NiPdFeMn [No. 40] by DFT (PBE) => volume 13.2 Å³ per atom
Si₄GeC₂Sn [No. 6] by DFT (r2SCAN) => volume 16.4 Å³ per atom
tetragonal strontium titanate by SevenNet-l3i5+D3(BJ) (machine-learned potential) => volume 12.0 Å³ per atom [experimental value: volume 11.84 Å³/atom (diffraction)]
Li₂SeO₄ (lithium selenate) [No. 63] by DFT (PBEsol) => volume 10.9 Å³ per atom [experimental value: Li2SeO4 (R-3): volume 12.41 Å³/atom (diffraction)]
fcc ruthenium by DFT (r2SCAN) => volume 13.6 Å³ per atom [experimental value: Ru (P63/mmc): volume 13.57 Å³/atom (diffraction)]
Cs2PbSnI6 [P4/mmm] by SevenNet-l3i5 (machine-learned potential) => volume 51.0 Å³ per atom
PtRhNiAl3 [P4mm] by MACE-MPA-0 (machine-learned potential) => volume 13.4 Å³ per atom
HfZrO₄ [No. 88] by DFT (PBEsol) => volume 10.9 Å³ per atom